Simulation summary

Formula  Space group  Functional  Result  lab value
orthorhombic BiO₄Ru  No. 33  HSE06  calculated direct gap E_g^dir 1.66 eV  -
Sr4MgAs8O24I2  P-3  r2SCAN+rVV10  calculated direct gap E_g^dir 2.84 eV  -
triclinic O₇Ti₂W  No. 2  r2SCAN+rVV10  calculated direct gap E_g^dir 2.57 eV  -
orthorhombic LiNbO₄Rb₂  No. 36  HSE06  calculated direct gap E_g^dir 5.54 eV  -
rhombohedral Ge₈InRb₇Te₁₂  No. 146  HSE06  calculated direct gap E_g^dir 1.96 eV; calculated band gap with SOC 1.86 eV  -
SrCdHf2O6  Pmn21  HSE06  calculated direct gap E_g^dir 4.69 eV; calculated band gap with SOC 4.63 eV  -
double perovskite barium indium niobate  -  HSE06  calculated direct gap E_g^dir 5.17 eV  -
trigonal GaMgN₅Sc₂Zr  No. 156  HSE06  calculated direct gap E_g^dir 2.91 eV; calculated band gap with SOC 1.93 eV  -
rhombohedral InN₅Y₄  No. 166  HSE06  calculated direct gap E_g^dir 2.16 eV  -
monoclinic AlGaS₃  No. 9  HSE06  calculated direct gap E_g^dir 3.42 eV; ρ_calc 2.89 g cm⁻³; decomposition energy (negative if stable) 22 meV atom⁻¹  -
SrZnTe2  Cc  r²SCAN  calculated direct gap E_g^dir 1.51 eV  -
monoclinic CaI₄Li₄Te  No. 12  HSE06  calculated direct gap E_g^dir 4.19 eV; calculated band gap with SOC 4.00 eV  -
monoclinic Sb₃ScTe₆  No. 15  r2SCAN+rVV10  calculated direct gap E_g^dir 0.72 eV  -
monoclinic PSbSe₄  No. 12  r2SCAN+rVV10  calculated direct gap E_g^dir 0.52 eV  -
triclinic Ca₂GaN₃Sn  No. 2  r²SCAN  calculated direct gap E_g^dir 1.34 eV  -
Gd2MoO5  P21/c  r²SCAN  calculated direct gap E_g^dir 0.94 eV  -
rhombohedral Cs₂Na₂O₁₁P₂Tc₂  No. 155  HSE06  calculated direct gap E_g^dir 3.10 eV; ρ_calc 4.09 g cm⁻³; decomposition energy (negative if stable) 42 meV atom⁻¹  -
monoclinic Fe₂GaK₃O₆  No. 4  HSE06  calculated direct gap E_g^dir 4.53 eV  -
rhombohedral lithium indium ditelluride (LiInTe₂)  No. 166  HSE06  calculated direct gap E_g^dir 0.55 eV  LiInTe2 (chalcopyrite, I-42d): band gap = 1.46 eV
tetragonal Cu₂GeO₄  No. 88  HSE06+D3  calculated direct gap E_g^dir 3.61 eV; ρ_calc 5.48 g cm⁻³; decomposition energy (negative if stable) 128 meV atom⁻¹  -
SrCo2GeO6  I4mm  r2SCAN+U  calculated direct gap E_g^dir 0.64 eV  -
SrMnGeO5  C2/c  r2SCAN+U  calculated direct gap E_g^dir 1.72 eV  -
tetragonal Al₃CdSb₅  No. 88  r2SCAN+rVV10  calculated direct gap E_g^dir 1.03 eV  -
orthorhombic AsCsMn₄S₃  No. 63  HSE06  calculated direct gap E_g^dir 2.70 eV; ρ_calc 3.21 g cm⁻³; decomposition energy (negative if stable) 7 meV atom⁻¹  -
monoclinic BaGe₂O₄  No. 14  r²SCAN  calculated direct gap E_g^dir 3.95 eV  -
tetragonal AgBI₄  No. 112  HSE06  calculated direct gap E_g^dir 3.81 eV  -
monoclinic F₄LiMn  No. 14  HSE06  calculated direct gap E_g^dir 4.28 eV; ρ_calc 3.43 g cm⁻³; decomposition energy (negative if stable) -13 meV atom⁻¹  -
MgZn3Te4  I-42m  HSE06  calculated direct gap E_g^dir 2.35 eV; ρ_calc 5.03 g cm⁻³; decomposition energy (negative if stable) 11 meV atom⁻¹  MgZn3Te4 (alloy, F-43m): band gap = 2.4 eV (UV-vis-NIR transmittance)
rhombohedral BaCa₂F₄HMnP  No. 160  HSE06  calculated direct gap E_g^dir 2.05 eV  -
monoclinic In₃O₆Y  No. 13  r²SCAN  calculated direct gap E_g^dir 2.30 eV  -
monoclinic Se₅Te  No. 5  HSE06  calculated direct gap E_g^dir 1.49 eV  -
rhombohedral aluminium trifluoride  -  HSE06  calculated direct gap E_g^dir 10.52 eV  band gap = 11.0 eV (approximate value)